Calculated properties

[PBE+D3(BJ)] Bi1 Br2 Sb1 Se2 (No. 11), S_Se (next to 3 Sb), 1/8 substitution: ΔE_sub = -0.19 eV
[r2SCAN] Sn2GeSi (C2/m), (110) surface, 6.1 Å film, hydrogen-capped: calculated electronic band gap = 1.87 eV
[PBEsol] zinc-blende GaN (F-43m): volume = 11.4 Å3/atom [experimental value: GaN (P63mc): volume 11.52 Å³/atom (diffraction)]
[MEAM (force field)] Co5 Fe1 (No. 187), (11-20) surface plane, 3.7 Å thick: surface energy = 2.18 J/m^2
[PBEsol] C6 Si5 Sn1 (No. 8), Al_Sn, 1/4 substitution: lattice parameter a = 16.40 angstrom, unit cell dimension b = 3.125 angstrom, c = 5.472 angstrom, avg. dopant–NN distance (4 neighbors) = 1.974 angstrom, relative change in mean atomic volume = -1.403 %
[HSE06@PBE] AlGa2N3 (Imm2), (100) surface, 7.9 Å film: valence band maximum below the vacuum level = 6.48 eV
[SevenNet-0 (machine-learned potential)] Pb1 Ti3 (No. 194): volume = 18.8 Å3/atom
[LDA] ordered Hf0.25Ti0.75N (No. 166), W_Ti (site 2 of 2), 1/12 substitution (remark: doubtful: it includes the strain energy of another functional's geometry): ΔE_sub = 3.48 eV
[MACE-MPA-0 (machine-learned potential)] Al1 O4 Sc1 Zn1 (No. 160): formation energy from the elements = -2.62 eV atom⁻¹
[PBEsol] Bi1 Ga1 S3, sheet: calculated electronic band gap = 1.32 eV
[PBE+D3(BJ)] ordered Ta0.75Nb0.25S2 (No. 25), N_i[0], supercell of 24 atoms (remark: doubtful): density of states within about 0.4 eV of the Fermi energy = 0.424 states/eV per atom
[PBE] Cd1 Se1 Te1 Zn1 (No. 8), V_Zn[0], +2.25% biaxial strain in the (11-20) plane of the ordered structure, 32-atom supercell, referenced to the pure elements: energy of formation = 2.65 eV